DFT results

When HfS0.5Se1.5 (alloy, P-3m1) is measured, the band gap is 1.35 eV (300 K, optical absorption edge). Within r²SCAN+D3(BJ), ordered HfS0.5Se1.5 (Pm, monoclinic) is found to have a computed smallest valence-to-conduction band gap at the same k-point of 1.062 eV.
When Fe3N (P6322) is measured, the volume is 10.58 Å³/atom (diffraction). Fe3N (P6322) was studied in DFT-PBEsol, where its cell volume per atom equals 10 Å³ per atom.